Simulation summary

formula  symmetry  case  method  volume per atom [Å³/atom]  measured
ordered NiS0.5Te0.5  P-4m2, No. 115  -  SCAN  18  -
InPtAl5  P4/mmm, No. 123  -  PBEsol  18  -
LiAgAl2Se4  I-4  -  HSE06  24  -
VCoGe  F-43m, No. 216  -  CAM-B3LYP  13  -
K2HfCl2I4  C2/m, No. 12  [001] axis strained uniaxially by +2.4%  r²SCAN  38  -
NaLa2TaS5O  P1, No. 1  -  PBEsol  22  -
β-copper(I) tetraiodomercurate(II)  -  [001] axis strained uniaxially by -3%  PBEsol  31  unstrained Cu2HgI4 (I-42m): volume 32.45 Å³/atom (diffraction)
Ba2MgCd3Sb4  C222  -  PBEsol  30  -
LiAgGa2S4  I-42m, No. 121  under biaxial strain of +2.4% in the (001) plane  r²SCAN  21  -
LaZrBiO6  P312, No. 149  -  MACE-MPA-0 (machine-learned potential)  16  -
K3InI4  I4/mmm, No. 139  [100] axis strained uniaxially by +1%  LDA  40  -
bismuthinite (Bi2S3)  Pnma  -2.4% uniaxial strain along [001]  r2SCAN+D3(BJ)  25  unstrained Bi2S3 (Pnma): volume 25.35 Å³/atom (diffraction)
KBr2  C2/m  +1.5% biaxial strain in the (100) plane  r²SCAN  40  -
tetragonal germanium dioxide  -  -  PBEsol+U  9  volume 9.23 Å³/atom (diffraction)
ordered Cd0.5Zn0.5Te  R3m, No. 160  -  SG4  31  -
Ba3Al2MoO9  P-3m1, No. 164  at 6 gigapascals  PBEsol  12  -